Simulation summary

Task: estimate the Stillinger-Weber (force field) result for 2H-ZnS (biaxially strained by -0.8% in the (0001) plane).
Answer: energy relative to the unstrained cell 0.892 meV/atom and mean in-plane stress, positive in tension -0.949 GPa

Q: What does DFT (LDA) give for ZnO (biaxially strained by +3.6% in the (0001) plane)?
A: The computed band gap is 0.8 eV.
Experimentally, unstrained ZnO (P63mc) has a band gap of 3.37 eV (powder, 10 K, photoluminescence).